First-principles data

With DFT-HSE06, we obtain for B20 MnSi (P2₁3) a density of states within about 0.2 eV of the Fermi level of 0.323 states/eV per atom, a spin polarisation near the Fermi level of -24.69 % and a largest spin moment on one atom of 3.018 μB. Measurements on it find an ordered moment of 0.4 μB (cubic B20, for Mn, 0 K).
Calculations on NbBS (R-3m) (using the NbBSe cell parameters) with r²SCAN+D3(BJ)-ATM yield a density of states within about 0.2 eV of the Fermi level of 0.176 states/eV per atom.
With SCAN, we obtain for ZrAl₂ (P6/mmm) (-1.5% strain applied along the [1-100] axis) a density of states within about 0.2 eV of the Fermi level of 0.358 states/eV per atom, a mean Fermi velocity of 6.737 10⁵ m/s, an energy relative to the unstrained cell of 2.455 meV/atom and a uniaxial stress, positive in tension of -2.852 GPa.
With BEEF-vdW, we obtain for AgCuAl2 (Pmm2) (on the lattice of AgCuZn2) a density of states within about 0.2 eV of the Fermi level of 0.258 states/eV per atom and a mean Fermi velocity of 7.495 10⁵ m/s.